Compound & Symmetry & System & Method & Remark & Result & lab value \\
\hline
In3B5N8 & P3m1 & - & PBE+D3(BJ) & - & volume 11.4 Å³/atom & - \\
indium scandium nitride (InScN2) & P3m1 & - & HSE06+D3(BJ) & - & theoretical smallest direct gap 2.200 eV & - \\
barium lead titanium oxide (BaPbTi2O6) & Pmm2 & -3% isotropic strain within the (001) plane & GGA-PBEsol & doubtful & mean electron mass 0.73 m_e & - \\
Li2SiO3 & Cmc21 & - & GGA-PBEsol & - & mean electron mass 0.55 m_e & - \\
palladium nickel silicide (PdNiSi2) & Pmn21 & - & WC & - & theoretical band gap 0.00 eV & - \\
BaAg2Pb intermetallic & R-3m & ε_[0001] = -3%, uniaxial & GGA-PBE & - & theoretical band gap 0.00 eV & - \\
copper cobalt nitride (Cu3CoN) & R3m & lattice fixed to that of Ni3CoN & GGA-PBEsol & - & net moment 0.07 μB/atom & - \\
Hf2ZrSiO8 & Cmmm & - & LAK & - & hole mass (harmonic mean over directions) 2.289 m_e & - \\
aluminum gallium arsenide (AlGaAs2) & Cm & - & GGA-PBEsol & - & energy relative to the Cm order with 44% unlike pairs 0.125 meV/atom & - \\
SeO2 & P41212 & - & GGA-PBEsol & doubtful & mean electron mass 1.21 m_e & - \\
HfNbC2 & Pmmn & - & GGA-PBE & - & volume 11.9 Å³/atom & - \\
manganese indium gallium carbide (Mn6InGaC2) & P4/mmm & - & MACE-MPA-0 (machine-learned potential) & - & shear modulus (Hill average) 88.69 GPa; Young's modulus (Hill average) 223.5 GPa; elastic constant C11 277.7 GPa; elastic constant C12 95.65 GPa; elastic constant C13 93.28 GPa; elastic constant C33 275.7 GPa & - \\
calcium strontium titanium oxide (CaSrTi2O6) & Pmm2 & -1% isotropic strain within the (001) plane & r²SCAN & - & theoretical band gap 2.47 eV & - \\
Al2SeS & P3m1 & ordered, space group P3m1, 0% unlike pairs & PBE+D3(BJ) & - & volume 22.9 Å³/atom & - \\
Sb4Ga2Se6Te3 & - & free-standing 2D crystal, +4% in-plane biaxial strain & GGA-PBE & doubtful & ionization energy 5.01 eV & - \\
BaSnO2Te & P4/mmm & - & GGA-PBE & - & density of states at the Fermi level 0.353 states/eV per atom; shear modulus (Hill average) 30.61 GPa; Young's modulus (Hill average) 78.50 GPa; elastic constant C11 117.4 GPa; elastic constant C12 78.50 GPa; elastic constant C13 12.81 GPa & - \\
β-Si3N4 & - & +0.8% isotropic strain within the (11-20) plane & GGA-PBEsol & without LO-TO splitting & top optical phonon 1027 cm-1 & unstrained Si3N4 (P63/m): highest zone-centre phonon = 1047 cm⁻¹ (Raman) \\
cobalt platinum nickel silicide (Co2PtNiSi4) & Pm & -1% isotropic strain within the (001) plane & MACE-MPA-0 (machine-learned potential) & - & volume 12.6 Å³/atom & - \\
wurtzite BeTe & P63mc & -2.25% biaxial strain in the (0001) plane & HSE06@PBE & - & theoretical smallest direct gap 3.832 eV & unstrained BeTe (zinc blende, F-43m): smallest direct gap = 4.1 eV (300 K, optical reflection) \\
TiTa3Co8 intermetallic & P-4m2 & - & MACE-MPA-0 (machine-learned potential) & - & energy of formation -0.24 eV/atom & - \\
B2 MnZn & - & - & GGA-PBE & - & volume 13.8 Å³/atom & volume = 14.47 Å³/atom (diffraction) \\
ZrAl2 intermetallic & Fd-3m & - & GGA-PBEsol & - & bulk modulus 120 GPa & - \\
Ge3Si3N8 & C2 & lattice fixed to that of Zr3Si3N8 & HSE06@PBE & - & theoretical band gap 2.60 eV & - \\
copper chromium sulfide (CuCrS2) & R3m & +2% isotropic strain within the (0001) plane & GGA-PBEsol & without LO-TO splitting & top optical phonon 398 cm-1 & - \\
cubic perovskite CsCaBr3 & - & - & r²SCAN & - & density 3.673 g/cm³; mean distance to the nearest neighbour 3.094 Å; lattice constant a 5.714 Å; mean distance from the Ca site to its 6 nearest neighbours 2.857 Å & a = 5.69 Å; CsCaBr3 (Pm-3m): density = 3.72 g/cm³ (Eu2+-doped) \\
strontium titanium tin oxide (Sr2TiSnO6) & I4/m & biaxially strained by +2.4% in the (001) plane, cell otherwise fixed & MACE-MPA-0 (machine-learned potential) & - & energy relative to the unstrained cell 14.83 meV/atom; mean in-plane stress, positive in tension 7.233 GPa & - \\
vanadium ruthenium oxide (VRuO3) & R3c & - & GGA-PBE & - & net moment 0.20 μB/atom & - \\
tantalum niobium carbide (Ta4Nb3C7) & R3m & - & r2SCAN+rVV10 & - & density of states within about 0.4 eV of the Fermi level 0.318 states/eV per atom & - \\
Hg2Cd2SeSTe2 & Pmm2 & -1% isotropic strain within the (001) plane & DFT-LDA & - & energy relative to the unstrained cell 0.904 meV/atom; mean in-plane stress, positive in tension -0.458 GPa & - \\
zinc-blende BeSe & - & [111] axis strained by -3.6%, remaining dimensions unchanged & GGA-PBEsol & - & static permittivity 7.6 & - \\
ScGe2SbTe5 & P3m1 & -1.5% isotropic strain within the (0001) plane & HSEsol & - & theoretical smallest direct gap 0.662 eV & - \\
zirconium titanium oxide (ZrTiO4) & Cmmm & - & rigid-ion Morse (force field) & without LO-TO splitting & top optical phonon 910 cm-1 & ZrTiO4 (alloy, Pbcn): highest zone-centre phonon = 799 cm⁻¹ (Raman spectroscopy) \\